Simulation summary

SrAlSn in No. 187 by HSE06 hybrid DFT => volume 29.2 Å³ per atom
Ge2SSeTe2 in No. 156 by vdW-DF-cx => volume 24.7 Å³ per atom
scandium monogermanide in No. 63 by WC => volume 18.7 Å³ per atom
ordered Rb2Te0.5Se0.5 in No. 123 by r2SCAN+rVV10 => volume 46.6 Å³ per atom
Cs4AuLiAs2 in No. 12 by AM05 => volume 36.4 Å³ per atom
LiMoOsAl in F-43m, +2.4% biaxial strain in the (001) plane by r2SCAN meta-GGA => volume 14.1 Å³ per atom
CuNbAl2 in No. 123 by LAK => volume 15.2 Å³ per atom
Ti4In3 in No. 191 by HSE06 hybrid DFT => volume 18.9 Å³ per atom
wurtzite zinc oxide by SCAN+rVV10 => volume 11.8 Å³ per atom [experimental value: volume 11.80 Å³/atom (diffraction)]
BaCa2PBi in P4mm by HSE06 hybrid DFT => volume 38.7 Å³ per atom
Rb2AgAuTe2 in No. 187 by mBEEF => volume 34.7 Å³ per atom
Cu2MgSiSe2Te2 in Fmm2 by HSE12+SOC => volume 25.0 Å³ per atom
BiInO3 in R-3 by MACE-MPA-0 (machine-learned potential) => volume 15.1 Å³ per atom [experimental value: BiInO3 (Pna21): volume 13.99 Å³/atom (diffraction)]
MoPt in No. 187 by optPBE-vdW => volume 15.7 Å³ per atom
V3WGa2C2 in No. 156 by PET-OMat-S (machine-learned potential) => volume 12.4 Å³ per atom
La2O2Te in P-3m1 by HISS => volume 22.4 Å³ per atom [experimental value: La2O2Te (I4/mmm): volume 22.13 Å³/atom (diffraction)]
ordered Al0.75In0.25O in No. 38 by SevenNet-l3i5 (machine-learned potential) => volume 14.9 Å³ per atom
HfFeNiSi2 in No. 119, uniaxial strain ∥ [001]: -2.4% by DFT (PBEsol) => volume 13.1 Å³ per atom
LaTaNbPt2 in I-4m2 by DFT (PBEsol) => volume 20.8 Å³ per atom
SrZrP2O8 in No. 12 by r2SCAN meta-GGA => volume 14.0 Å³ per atom
β-SrCN2 in R-3m, at 4 GPa by PET-OMat-S (machine-learned potential) => volume 16.6 Å³ per atom [experimental value: SrCN2 (R-3m) at ambient pressure: volume 17.12 Å³/atom (293 K, diffraction)]
Hf3RuIn2 in No. 123 by TM => volume 19.7 Å³ per atom
ScZrCo2 in No. 65 by DFT (PBEsol) => volume 15.2 Å³ per atom
SrRh2P2 in No. 139 by DFT (PBEsol) => volume 17.8 Å³ per atom